Calculations on NbSn3S2Se6 (P3m1, trigonal) with rVV10 (remark: doubtful: it relaxed to a cell whose proportions differ from the given one's by over 8%) yield a formation energy of -0.27 eV atom⁻¹. With DFT-LDA, we obtain for LiIrSe2 (P-3m1, trigonal) a formation energy of -0.67 eV atom⁻¹. With r2SCAN meta-GGA, we obtain for La2CF2 (P-3m1, trigonal) a formation energy of -2.57 eV atom⁻¹. With PET-OMAD-S (machine-learned potential), we obtain for Ag2CdZrSe2Te2 (Fmm2) a formation energy of -0.40 eV atom⁻¹. Calculations on TiSn2S6 (P-31m, trigonal) with r²SCAN+D3(BJ) yield a formation energy of -0.85 eV atom⁻¹. Calculations on In4Ga3P3As4 (R3m, rhombohedral) with DFT (PBEsol) yield a formation energy of -0.23 eV atom⁻¹. Calculations on ordered In0.75Al0.25N (P-43m, cubic) with DFT (PBEsol) yield a formation energy of -0.32 eV atom⁻¹. With DFT (PBEsol), we obtain for CsBaF3 (R3c, rhombohedral) a formation energy of -3.36 eV atom⁻¹. With DFT (PBEsol), we obtain for LaNi2Ga5 (Immm, orthorhombic) a formation energy of -0.57 eV atom⁻¹. Calculations on CaAuN (P4_2/mmc, tetragonal) with DFT (PBEsol) yield a formation energy of -0.48 eV atom⁻¹. Calculations on ordered Ge0.625Si0.375 (Pm, monoclinic) with r2SCAN meta-GGA yield a formation energy of 0.03 eV atom⁻¹. Calculations on cadmium metaborate (Cccm, orthorhombic) with HSE06 hybrid DFT yield a formation energy of -2.04 eV atom⁻¹. Calculations on ScPdAg4 (F-43m, cubic) with r²SCAN+SOC yield a formation energy of -0.11 eV atom⁻¹. With SCAN, we obtain for theta-Al2Cu (remark: doubtful: it includes the strain energy of another functional's geometry) a formation energy of -0.26 eV atom⁻¹. In experiments on Al2Cu (I4/mcm), the formation enthalpy is -40.2 kJ/mol, or -0.139 eV/atom (θ). Calculations on wadsleyite (Mg2SiO4) (Imma) with HSE06 hybrid DFT yield a formation energy of -2.89 eV atom⁻¹. Measurements on it find a formation enthalpy of -2147 kJ/mol, or -3.179 eV/atom (powder, 298 K, drop-solution calorimetry). Calculations on MgCu2S2 (P-3m1, trigonal) with mBEEF yield a formation energy of -0.67 eV atom⁻¹. With vdW-DF-cx, we obtain for CrPt2Pd (P4/mmm, tetragonal) a formation energy of -0.18 eV atom⁻¹. Calculations on CsLi2TaS4 (I-42m) with PET-MAD-S 1.6 (machine-learned potential) yield a formation energy of -1.40 eV atom⁻¹. With r2SCAN meta-GGA, we obtain for InGa3P2As2 (P-4m2, tetragonal) a formation energy of -0.44 eV atom⁻¹. Calculations on VPb2Cl6 (C2/m, monoclinic) with r²SCAN+rVV10 yield a formation energy of -1.51 eV atom⁻¹. With HSE06 hybrid DFT, we obtain for BaSrZnAs2 (Cmc2_1, orthorhombic) a formation energy of -1.12 eV atom⁻¹. With DFT (PBEsol), we obtain for BaSr2Sb2 (P-3m1) a formation energy of -1.04 eV atom⁻¹. With WC, we obtain for TaVSi (Imma, orthorhombic) (remark: doubtful: it includes the strain energy of another functional's geometry) a formation energy of -0.50 eV atom⁻¹. With HSE06 hybrid DFT, we obtain for RhSi2 (Fm-3m, cubic) a formation energy of -0.61 eV atom⁻¹.